Crystal, Space group, System, Functional, Computed band gap [eV], expt.
Sr2TiSnO6, Fm-3m, -2.4% uniaxial strain along [110], B3LYP, 4.92, -
InGaN2, R3m, at 1 GPa, HSE06@PBE, 1.22, "In0.5Ga0.5N (alloy, wurtzite, P63mc): band gap = 1.75 eV (film, 295 K, optical absorption)"
NiInSi, I4mm, -, revPBE, 0.00, -
Bi2Se3, -, sheet, rSCAN, 1.39, -
ZrTiCo2As2, P-4m2, -, HSE03, 1.53, -
MgZn3O4, P-43m, -3% axial strain in the [001] direction, GLLB-SC, 3.07, "Mg0.25Zn0.75O (alloy, wurtzite, P63mc): band gap = 3.8 eV (film, 300 K, optical absorption)"
gamma-Si3N4, Fd-3m, -0.8% biaxial strain parallel to (110), BLYP, 3.54, "unstrained Si3N4 (γ, spinel, Fd-3m): band gap = 5.05 eV (direct)"
gamma-CuBr, -, +0.8% axial strain in the [110] direction, TASK, 1.69, "unstrained CuBr (zinc blende, F-43m): band gap = 3.07 eV (0 K, direct)"
CoGa2O4, Fd-3m, -, GGA-PBEsol, 0.45, "optical gap = 3.55 eV (spinel, single crystal, ellipsometry)"
AlB3N4, P3m1, -1% biaxial strain parallel to (11-20), GW (G0W0 from PBE), 5.06, -
LuNi4Sn, F-43m, -, PW91, 0.00, -
K2CaC2O6, R-3m, -1% biaxial strain in the (0001) plane, HSE06@PBE, 6.16, -
Cs4ZrSnI12, R-3m, -, GGA-PBEsol, 0.59, -
rutile TiO2, P42/mnm, -, GW (G0W0 from PBE), 3.14, "band gap = 3.03 eV (rutile, direct forbidden)"
paratellurite (TeO2), -, -, PBE0@PBE, 4.68, optical gap = 3.75 eV (α)
ScGe2SbTe5, P3m1, -0.8% uniaxial strain along [1-100], HSE, 0.63, -
cubic double perovskite Sr2ZnMoO6, -, at 2 GPa, GGA-PBE, 2.02, "Sr2ZnMoO6 (I4/m) at ambient pressure: band gap = 2.7 eV (powder, diffuse reflectance)"
CdMnS2, Cm, -, PBE0, 3.31, "Mn0.5Cd0.5S (alloy): optical gap = 2.24 eV (powder, direct-gap plot, (αhν)^2, diffuse reflectance Tauc plot)"
cubic perovskite BaGeO3, -, at 4 GPa, HSE, 0.65, -
TaN, P6_3mc, -, SCAN, 0.00, "TaN (ε, hexagonal, P-62m): band gap = 0 eV (a metal, no gap)"
SiO2, C2/c, -, HSE06@PBE, 7.40, "SiO2 (P3221): optical gap = 8.5 eV (the onset of absorption, not the exciton's peak, at 80 K, by optical absorption, on a single crystal)"
Li2TaNbO6, R-3, -, GGA-PBEsol, 2.73, -
CsCl-type AlPt, -, -, LAK, 0.00, "AlPt (P213): band gap = 0 eV (a metal, no gap)"
In3GaP4, Pmm2, +3% biaxial strain parallel to (001), PBE+D3(BJ), 0.57, "In0.75Ga0.25P (P63mc): band gap = 1.6 eV (nanostructure, 10 K, photoluminescence assigned to band-to-band emission)"